Computed values

[DFT-HSE06] orthorhombic Mn2O3F [No. 38]: magnitude of the largest Mn magnetic moment within atomic spheres = 3.36 μB
[DFT-HSE06] cubic Cu6ScO8I [No. 225]: magnitude of the largest Cu magnetic moment within atomic spheres = 0.58 μB
[DFT-HSE06] monoclinic Ti2Se3 (titanium selenide) [No. 9]: magnitude of the largest Ti magnetic moment within atomic spheres = 0.80 μB
[DFT-HSE06] monoclinic Ba3SrU2O9 (barium strontium uranium oxide) [No. 5]: magnitude of the largest U magnetic moment within atomic spheres = 0.86 μB
[DFT-HSE06] monoclinic Rb2AgHg2Cl8 (rubidium silver mercury chloride) [No. 12]: magnitude of the largest Ag magnetic moment within atomic spheres = 0.39 μB, magnitude of the largest Cl magnetic moment within atomic spheres = 0.12 μB
[DFT-HSE06] triclinic KCu5V3O13 (potassium copper vanadium oxide) [No. 2]: magnitude of the largest Cu magnetic moment within atomic spheres = 0.77 μB
[DFT-HSE06] CaNi2(P2O7)2 [P1]: magnitude of the largest Ni magnetic moment within atomic spheres = 1.82 μB, magnitude of the largest O magnetic moment within atomic spheres = 0.41 μB
[DFT-HSE06] tetragonal Zn2CoO4 (zinc cobalt oxide) [No. 91]: magnitude of the largest Co magnetic moment within atomic spheres = 1.02 μB
[DFT-HSE06] BiFe(BO3)2 [R-3]: magnitude of the largest Fe magnetic moment within atomic spheres = 4.11 μB
[DFT-HSE06] tetragonal K2CuCl4·2H2O [No. 136]: magnitude of the largest Cu magnetic moment within atomic spheres = 0.74 μB
[DFT-HSE06] cubic perovskite RbCoF3: magnitude of the largest Co magnetic moment within atomic spheres = 2.66 μB [observed: RbCoF3 (phase not stated): ordered moment = 3 μB (for Co, 4.2 K)]
[DFT-HSE06] monoclinic MnIF [No. 14]: magnitude of the largest Mn magnetic moment within atomic spheres = 4.23 μB
[DFT-HSE06] orthorhombic WO(PO4) [No. 19]: magnitude of the largest W magnetic moment within atomic spheres = 0.38 μB
[DFT-HSE06] triclinic W2OF8 [No. 1]: magnitude of the largest W magnetic moment within atomic spheres = 0.31 μB
[DFT-HSE06] triclinic Ca6Al3Si8N18 [No. 1]: magnitude of the largest N magnetic moment within atomic spheres = 0.46 μB
[DFT-HSE06] Ac2MgFeO6 [C2/m]: magnitude of the largest Fe magnetic moment within atomic spheres = 3.30 μB, magnitude of the largest O magnetic moment within atomic spheres = 0.12 μB
[DFT-HSE06] monoclinic Ca2NiRhO6 (calcium nickel rhodium oxide) [No. 12]: magnitude of the largest Ni magnetic moment within atomic spheres = 1.64 μB, magnitude of the largest Rh magnetic moment within atomic spheres = 1.30 μB, magnitude of the largest O magnetic moment within atomic spheres = 0.22 μB
[DFT-HSE06] trigonal CdNiRhF6 (cadmium nickel rhodium fluoride) [No. 163]: magnitude of the largest Ni magnetic moment within atomic spheres = 1.76 μB, magnitude of the largest Rh magnetic moment within atomic spheres = 0.71 μB
[DFT-HSE06] K2VCl6 [Immm]: magnitude of the largest V magnetic moment within atomic spheres = 0.94 μB
[DFT-HSE06] orthorhombic LaYbSe3 (lanthanum ytterbium selenide) [No. 63]: magnitude of the largest Yb magnetic moment within atomic spheres = 0.95 μB
[DFT-HSE06] cubic BiCu6O8 (bismuth copper oxide) [No. 225]: magnitude of the largest Cu magnetic moment within atomic spheres = 0.71 μB, magnitude of the largest O magnetic moment within atomic spheres = 0.16 μB, magnitude of the largest Bi magnetic moment within atomic spheres = 0.14 μB
[DFT-HSE06] monoclinic Sr2FeSbO6 [No. 12]: magnitude of the largest Fe magnetic moment within atomic spheres = 4.05 μB
[DFT-HSE06] monoclinic NiAl2Cl8 (nickel aluminum chloride) [No. 15]: magnitude of the largest Ni magnetic moment within atomic spheres = 1.69 μB
[DFT-HSE06] orthorhombic Fe2AlO2(BO3) [No. 55]: magnitude of the largest Fe magnetic moment within atomic spheres = 3.41 μB, magnitude of the largest O magnetic moment within atomic spheres = 0.11 μB
[DFT-HSE06] monoclinic RbTl2WCl8 (rubidium thallium tungsten chloride) [No. 10]: magnitude of the largest W magnetic moment within atomic spheres = 0.62 μB
[DFT-HSE06] Ba3MgIr2O9 [P-3m1]: magnitude of the largest Ir magnetic moment within atomic spheres = 0.85 μB, magnitude of the largest O magnetic moment within atomic spheres = 0.23 μB
[DFT-HSE06] rhombohedral Ba6Rh5O15 (barium rhodium oxide) [No. 155]: magnitude of the largest Rh magnetic moment within atomic spheres = 0.55 μB
[DFT-HSE06] orthorhombic KV2O4(SeO3) [No. 62]: magnitude of the largest V magnetic moment within atomic spheres = 0.70 μB, magnitude of the largest O magnetic moment within atomic spheres = 0.10 μB
[DFT-HSE06] SrCuTeO5 [C2/c]: magnitude of the largest Cu magnetic moment within atomic spheres = 0.76 μB
[DFT-HSE06] rhombohedral BiFeO3 (bismuth iron oxide) [No. 160]: magnitude of the largest Fe magnetic moment within atomic spheres = 3.93 μB [observed: BiFeO3 (rhombohedrally distorted perovskite, R3c): ordered moment = 4.11 μB (single crystal, for Fe)]
[DFT-HSE06] monoclinic K2CuPt2O6 (potassium copper platinum oxide) [No. 12]: magnitude of the largest Cu magnetic moment within atomic spheres = 0.76 μB
[DFT-HSE06] monoclinic Li4Fe3TeO12 [No. 3]: magnitude of the largest Fe magnetic moment within atomic spheres = 3.27 μB, magnitude of the largest O magnetic moment within atomic spheres = 0.12 μB